First-principles data

cubic Mg$_2$Si by DFT (PBEsol) (remark: without LO-TO splitting) => highest optical phonon frequency at Γ 282 cm^-1; vs experimental value: highest zone-centre phonon = 267 cm⁻¹ (at 300 K)
D022 VAl$_3$ (I4/mmm, tetragonal) by DFT (PBEsol) (remark: without LO-TO splitting) => highest optical phonon frequency at Γ 392 cm^-1
trigonal intermetallic AuPd$_2$In (P$\bar{3}$m1, trigonal) by DFT (PBEsol) (remark: without LO-TO splitting) => highest optical phonon frequency at Γ 220 cm^-1
gamma-MoC (P$\bar{6}$m2, hexagonal), at 2.5 GPa by PET-OMAD-S (machine-learned potential) (remark: without LO-TO splitting) => highest optical phonon frequency at Γ 597 cm^-1
rhombohedral intermetallic W$_5$Mo$_3$ (R32, rhombohedral) by EAM (force field) (remark: without LO-TO splitting) => highest optical phonon frequency at Γ 316 cm^-1
trigonal indium aluminum nitride In$_2$AlN$_3$ (P$\bar{3}$m1, trigonal) by DFT (PBEsol) (remark: without LO-TO splitting) => highest optical phonon frequency at Γ 604 cm^-1
cubic scandium selenide ScSe (Fm$\bar{3}$m, cubic), on the lattice of LaSe by DFT-LDA (remark: without LO-TO splitting) => highest optical phonon frequency at Γ 84 cm^-1
ZrTaGe₂ (No. 166) by r2SCAN meta-GGA (remark: without LO-TO splitting) => highest optical phonon frequency at Γ 248 cm^-1
trigonal tantalum vanadium carbide TaVC (P3m1, trigonal) by DFT (PBEsol) (remark: without LO-TO splitting) => highest optical phonon frequency at Γ 670 cm^-1
rhombohedral ZnGeO$_3$ (R$\bar{3}$c, rhombohedral) by DFT (PBEsol) (remark: without LO-TO splitting) => highest optical phonon frequency at Γ 754 cm^-1
trigonal CaGaSiH (P3m1, trigonal), +3% biaxial strain in the (0001) plane by MACE-MPA-0 (machine-learned potential) (remark: without LO-TO splitting) => highest optical phonon frequency at Γ 1193 cm^-1
rhombohedral sodium indium sulfide NaInS$_2$ (R$\bar{3}$m, rhombohedral) by DFT (PBEsol) (remark: without LO-TO splitting) => highest optical phonon frequency at Γ 284 cm^-1; vs experimental value: NaInS2 (rhombohedral layered, R-3m): highest zone-centre phonon = 293 cm⁻¹ (film, 300 K, Raman)